Simulation summary

At the PBE level, TaMoC2 in P4/mmm shows a second-order elastic constant C13 of 153.4 GPa, a second-order elastic constant C33 of 669.8 GPa, a second-order elastic constant C44 of 150.0 GPa, a ν_VRH of 0.258, a longitudinal sound speed in the polycrystalline material of 7.086 km/s and a shear sound speed (polycrystalline) of 4.048 km/s.

According to PBE, ordered Sc₀.₅Al₀.₅NO₄ in No. 5 (remark: doubtful) has a mh* (harmonic average over directions) of 5.173 mₑ.

At the SevenNet-0 (machine-learned potential) level, Mg₆CdSn intermetallic in No. 123 shows a bulk modulus B of 39 GPa.

According to r²SCAN, ordered Hf₀.₅Zr₀.₅Mo₂N₃ in No. 149 has an electronic DOS in a window of about ±0.4 eV centered on the Fermi energy of 0.299 states/eV per atom.

According to PBE, ordered Hf₀.₅Zr₀.₅C in No. 166 (+1.5% shear deformation between [1-100] and [0001]) has a mean nearest-neighbour distance of 2.318 Å, a shortest C–X distance (X in the first shell) of 2.312 Å and a distance from C to its farthest first-shell neighbor of 2.359 Å.

According to Stillinger-Weber (force field), ZnCd₆STe₆ in No. 8 (+1% isotropic strain within the (100) plane) has an elastic strain energy of 1.713 meV atom⁻¹ and an average of the two in-plane principal stresses (tension taken as positive) of 0.859 GPa.

According to WC, the strontium magnesium phosphide SrMg₂P₂ in No. 164 has a calculated E_gap of 1.4 eV.

According to PET-MAD-S 1.6 (machine-learned potential), tetragonal ZrO₂ (at a pressure of 3 GPa) has a mean atomic volume of 11 Å³ per atom. In experiments on ZrO2 (P42/nmc) at ambient pressure, the volume is 11.16 Å³/atom (diffraction).

According to GFN1-xTB (tight binding), SiGe7 in Pmm2 (+1% biaxial strain in the (001) plane, other dimensions held) has an elastic strain energy of 2.151 meV atom⁻¹ and an average of the two in-plane principal stresses (tension taken as positive) of 1.478 GPa.

At the PBEsol level, Cd3Zn2S3Se2 in R3m shows a calculated E_gap of 1.0 eV.

At the PBE level, RuCoPdNi in Pmmm shows a total magnetic moment per atom of 1.1 μB per atom.

At the PBEsol level, Cu3Au-type PtNi₃ shows a ρ_calc of 13.22 g/cm³, a mean nearest-neighbour distance of 2.545 Å, an a-axis lattice constant of 3.599 Å and a ⟨d⟩ from the Ni site to its 12 NNs of 2.545 Å. In the lab, it shows a = 3.646 Å (295 K).

At the HSE06 level, the praseodymium nitride PrN in No. 225 shows a total magnetic moment per atom of 1.0 μB per atom.

At the rev-vdW-DF2 level, MgGeO2 in P4mm shows a formation enthalpy of -1.8 eV atom⁻¹.

According to PET-OMAD-S (machine-learned potential), ZrSi in Cmcm has a mean atomic volume of 20 Å³ per atom. When it is measured, the volume is 17.49 Å³/atom (diffraction).

According to r²SCAN, the bismuth aluminum oxide BiAlO₃ in No. 160 (-2.4% isotropic strain within the (0001) plane) has a mean atomic volume of 11 Å³ per atom.

At the GFN1-xTB (tight binding) level, the silver copper chloride AgCuCl₂ in No. 160 (at a pressure of 3 GPa) (remark: without LO-TO splitting) shows a highest Γ-point phonon frequency of 284 1/cm.

At the PBE level, AlCu intermetallic in No. 129 shows an electronic DOS in a window of about ±0.2 eV centered on the Fermi energy of 0.236 states/eV per atom and an average vF of 8.891 10⁵ m/s.

According to PBEsol, the tin carbide Sn₅C₃ in No. 215 has a formation enthalpy of 0.9 eV atom⁻¹.

At the PET-OMAD-S (machine-learned potential) level, the strontium scandium vanadium oxide Sr₂ScVO₆ in No. 123 shows a bulk modulus B of 156 GPa.

At the PBEsol level, Cs2ZrI6 in Fm-3m shows a formation enthalpy of -1.5 eV atom⁻¹.

According to PBEsol, Ru3Rh in Pm-3m has a mean atomic volume of 13 Å³ per atom.

According to PBE, ordered Ge₁.₅Si₁.₅N₄ in No. 166 (+1.2% strain applied along the [0001] axis) has a calculated E_gap of 2.5 eV.

At the PBE+D3(BJ) level, ordered Mg₀.₅Zn₀.₅SnO₂ in No. 99 shows a formation enthalpy of -1.6 eV atom⁻¹.